6H-perovskite Ba₄Sb₂O₉ (space group P6₃/mmc, No. 194) / r2SCAN / average volume per atom: 17.6 A^3/atom
Mg6Rh5In (space group Immm) / r2SCAN / average volume per atom: 15.5 A^3/atom
As1 Bi1 Ca2 Cs2 (space group P4mm, No. 99) / r2SCAN+rVV10 / average volume per atom: 40.2 A^3/atom
Cd1 Cl6 Zn2 (space group C2/c, No. 15) / r2SCAN+rVV10 / average volume per atom: 26.1 A^3/atom
Cu1 F9 Tl3 Zn2 (space group C2/m, No. 12) / r2SCAN+U / average volume per atom: 14.1 A^3/atom
Mo1 O6 Sc1 Sr2 (space group P1̄, No. 2) / r2SCAN+U / average volume per atom: 12.9 A^3/atom
Ge2 Na6 Se7 (space group C2/c, No. 15) / r2SCAN+rVV10 / average volume per atom: 25.8 A^3/atom [experimental value: volume 26.40 Å³/atom (293 K, diffraction)]
Co1 Ga1 Mg1 O4 (space group P4₁22, No. 91) / r2SCAN+U / average volume per atom: 9.6 A^3/atom